Crystal & Space group & System & Theory & Remark & Result & experiment \\
\hline
Mo7Se8 & P-1, #2 & - & DFT (r2SCAN) & the magnetic order is undecided & net moment 0.14 μB per atom & - \\
Ca4PtO6 & R-3c, #167 & - & hybrid DFT (HSE06) & - & computed least direct gap 4.20 eV & - \\
Ga3Zr8Si5Te8 & P-4m2, #115 & - & DFT (r2SCAN) & - & density 6.23 g/cm³; energy above competing phases 47 meV/atom; cohesive energy 4.82 eV/atom; states at Fermi level 0.31 per eV per atom & - \\
Ti5TaPd8 & P4/mmm, #123 & - & DFT (r2SCAN) & - & net moment 0.00 μB per atom & - \\
YPdSb & Pnma, #62 & (013)-oriented surface & r2SCAN+rVV10 & - & surface energy 1.29 J/m² & - \\
Al4RhF15 & R32 & (11-20) surface & DFT (r2SCAN) & - & length of the adsorbed CO's bond 1.127 Å & - \\
Cu3Nb7O19 & P63/m & - & r2SCAN+U & - & volume 11.8 Å³ per atom & - \\
InGaN2 & P-4m2, #115 & - & hybrid DFT (HSE06) & - & computed least direct gap 1.37 eV; computed band gap with spin-orbit coupling 1.36 eV & In0.5Ga0.5N (alloy, wurtzite, P63mc): band gap 1.75 eV (film, 295 K, optical absorption) \\
Ni6Mo2Sb2O17 & R32, #155 & - & r2SCAN+U+rVV10 & - & volume 11.7 Å³ per atom & - \\
PbS3 & P-421m, #113 & - & rev-vdW-DF2 & - & volume 22.1 Å³ per atom & - \\
Hf2TaAlC2 & P63/mmc, #194 & - & DFT (r2SCAN) & - & density 11.22 g/cm³; energy above competing phases 39 meV/atom; cohesive energy 7.41 eV/atom; states at Fermi level 0.33 per eV per atom & - \\
Ca24Mg7PtO32 & Fmmm, #69 & - & PBE0 & - & energy of formation -2.80 eV per atom & - \\
Zr3Ge2O10 & I41/a, #88 & - & DFT (r2SCAN) & - & volume 10.7 Å³ per atom & - \\
Cs2SiSb2 & C2/c, #15 & - & r2SCAN+rVV10 & - & density 4.34 g/cm³; energy above competing phases 41 meV/atom; cohesive energy 2.84 eV/atom & - \\
ZnTa27WSi8N40 & P3m1, #156 & - & DFT (r2SCAN) & with most of the surface rearranged & mean surface energy of the equilibrium shape 0.20 J/m²; share of the equilibrium shape on its main form of face 95 %; flatness of the equilibrium shape 34.72; elongation of the equilibrium shape 1; sphericity of the equilibrium shape 0.21 & - \\
LiCaMgSiN3 & C2/m & - & an estimate of Ce³⁺'s light (PBEsol ΔSCF and a learned potential's force constants, scaled to measurement) & - & estimated energy of Ce³⁺'s 5d-4f emission 1.92 eV & - \\